Calculated properties

[r²SCAN] Pt3NiCa2Sb4 (space group P-4m2): energy of formation = -0.70 eV per atom
[r2SCAN+rVV10] In4AsSe3 (space group I4/mmm): energy of formation = -0.50 eV per atom
[r²SCAN] ScAu (space group Cmcm): energy of formation = -0.86 eV per atom [measured: ScAu (Pm-3m): formation enthalpy -152 kJ/mol]
[r²SCAN] Ga2Ir3Ti (space group Cmmm): energy of formation = -0.65 eV per atom
[r2SCAN+U] Ba2Ta3WO12 (space group R-3m): energy of formation = -3.06 eV per atom
[r²SCAN] Ru4Ga3Sn (space group P4/mmm): energy of formation = -0.25 eV per atom
[r²SCAN] Zr2P3O12 (space group Pbcn): energy of formation = -2.80 eV per atom
[r²SCAN] TcMgF6 (space group P-31c): energy of formation = -2.99 eV per atom
[r²SCAN] Zr4C3N (space group R-3m): energy of formation = -1.28 eV per atom
[r2SCAN+rVV10] AgGeSeS2 (space group C2/m): energy of formation = -0.20 eV per atom
[r²SCAN] Zn6As5 (space group R-3c): energy of formation = -0.16 eV per atom
[r2SCAN+rVV10] CuPd2Sr6 (space group C2/m): energy of formation = -0.22 eV per atom
[r²SCAN] Be2ZnF6 (space group C2/c): energy of formation = -3.18 eV per atom
[r²SCAN] Hf2Ru3Ga (space group P4/mmm): energy of formation = -0.72 eV per atom
[r²SCAN] Ga4Mg4Ba3 (space group Immm): energy of formation = -0.32 eV per atom
[r²SCAN] Hf4C2AsTe (space group P-6m2): energy of formation = -1.02 eV per atom